BiSSbTe2 (R3m, no. 160), sheet, 1 monolayer
functional: PET-OMat-S+D3(BJ) (machine-learned potential)
cleavage energy: 0.35 J/m2

marcasite-type RuSb2, (100) surface, 12.0 Å thick film
functional: HSEsol
remark: doubtful: the step to a band edge, which was taken from another method's bands, may not hold here
computed bandgap energy: 0.00 eV
measured: bulk RuSb2 (Pnnm): band gap 0.3 eV (powder, 300 K, thermal activation of conductivity)

HfPt3S3Se5 (Pm), sheet, 2 layers
functional: LDA
computed direct gap Eg,dir: 0.651 eV

BiGa2LaO6 (R3, no. 146)
functional: GGA-PBE
computed maximum gap around the Fermi energy: 2.955 eV
computed energy gap between occupied and unoccupied states: 2.955 eV

Hf3Zr2S10 (P-3m1), neutral Hf vacancy (site 2 of 2), 45-atom cell, from the pure elements
functional: SevenNet-l3i5 (machine-learned potential)
remark: doubtful: it includes the strain energy of another functional's geometry
defect formation enthalpy ΔHf: 7.07 eV

K2PdCl6 (Fm-3m), S substituting for Cl, 4.17% S
functional: HSE
computed energy gap between occupied and unoccupied states: 1.190 eV
net spin magnetic moment per cell: 1 Bohr magnetons
largest single-site spin moment (m_max): 0.542 Bohr magnetons

PtAu2Ga3 (C2)
functional: GGA-PBEsol
remark: doubtful: the cell and its end members may not have kept one structure
ΔH_mix relative to AuGa (Amm2) and PtGa (Amm2): 15.43 meV/atom

Al12Mo (Im-3, no. 204), (001) surface, 3.8 Å thick film
functional: GGA-PBEsol
surface energy γ: 1.38 J/m2

rutile GeO2, (100) surface, 6.7 Å thick film
functional: HSE
electron affinity: 5.96 eV

GeSi (Cm, no. 8), neutral Vac_Ge defect (next to 1 Ge and 3 Si), Si-rich environment, 36 atoms per supercell
functional: r²SCAN
remark: doubtful: it includes the strain energy of another functional's geometry
defect formation enthalpy ΔHf: 3.76 eV

RbMo3Te3 (P63/m), (0001) surface, 9.1 Å film
functional: GGA-PBEsol
electron affinity: 4.08 eV

AlAs3Ba3 (Cmce, no. 64), K_Ba defect (7-fold site), substitution level 1/12
functional: GGA-PBEsol
lattice parameter along the a axis: 19.73 Å
b lattice parameter: 6.805 Å
c-axis lattice parameter: 13.19 Å
average distance from the dopant site to its 7 nearest neighbors: 3.445 Å
volumetric strain based on volume per atom: -0.232 %

BaCdFSb (P4/nmm, no. 129), (100) surface, 4.6 Å thick film
functional: r²SCAN
ionization potential (IP): 3.66 eV

GeO8SiSn2 (Immm, no. 71)
functional: SCAN
formation enthalpy: -2.08 eV/atom

CGe2Si3 (P3m1, no. 156), Ga_Si defect (next to 3 C and 1 Ge), ε_biaxial = +2.25%, strain plane (0001) in the ordered-cell basis, Ga doping level 16.7%
functional: r²SCAN
density of states N(E) averaged over approximately EF ± 0.4 eV: 0.182 states/eV per atom

GeSi2 (C2/m, no. 12), (001) surface, hydrogen-terminated film, 3.8 Å thick
functional: GGA-PBE
electron affinity: 3.05 eV

MoTe4W (P-6m2, no. 187)
functional: rev-vdW-DF2
lattice parameter along the a axis: 3.535 Å
c-axis lattice parameter: 14.11 Å

BaSrTi2O6 (Amm2), N substituting for O (site 2 of 4), 16.7% N
functional: GGA-PBE
net spin magnetic moment per cell: 1 Bohr magnetons

CuAl7 (Pmmm), neutral Al vacancy (site 1 of 4), 32-atom cell
functional: GGA-PBEsol
remark: doubtful
density of states N(E) averaged over approximately EF ± 0.4 eV: 0.399 states/eV per atom

Al5Cu2IrNi2 (Cm, no. 8)
functional: r²SCAN
density of states N(E) averaged over approximately EF ± 0.4 eV: 0.343 states/eV per atom

Ge2Sb2Te5 (Cm), (010) surface, 6.0 Å film
functional: PET-MAD-S 1.6 (machine-learned potential)
surface energy γ: 0.08 J/m2

AuPdSn2, (10-10) film, thickness ~15 Å, Bi replacing the outermost Sn atoms
functional: LDA
remark: doubtful
density of states N(E) averaged over approximately EF ± 0.2 eV: 0.512 states/eV per atom

Pt2Rh (P-3m1, no. 164)
functional: GGA-PBE
lattice parameter along the a axis: 2.778 Å
c-axis lattice parameter: 6.785 Å
calculated density: 18.06 g/cm^3
mean nearest-neighbour distance: 2.743 Å
minimum interatomic distance: 2.743 Å

AsO5Sb (C2/c, no. 15)
functional: GGA-PBE
mean As–neighbor distance (4 nearest neighbors): 1.725 Å